Calculated properties

| Compound | Space group | measured | Theory | Volume [Å³/atom] |
|---|---|---|---|---|
| chlorargyrite (AgCl) | - | volume = 21.33 Å³/atom (diffraction) | r²SCAN | 21.3 |
| NaOsO3 | Pnma | - | vdW-DF2 | 11.6 |
| ScAg2 | I4/mmm, no. 139 | - | BLYP | 20.1 |
| TlCr5Se8 | C2/m | volume = 20.76 Å³/atom (diffraction) | GGA-PBE | 21.3 |
| wurtz-stannite Cu2MgSiS4 | - | volume = 18.83 Å³/atom (293 K, diffraction) | AM05 | 18.4 |
| BaEu2ZnO5 | Pnma, no. 62 | volume = 14.48 Å³/atom (diffraction) | revPBE | 15.2 |
| Sn2Ta2O7 | Fd-3m | volume = 13.08 Å³/atom (diffraction) | optB88-vdW | 13.9 |
| hexagonal close-packed Zn | - | volume = 15.21 Å³/atom (diffraction) | RPBE | 16.0 |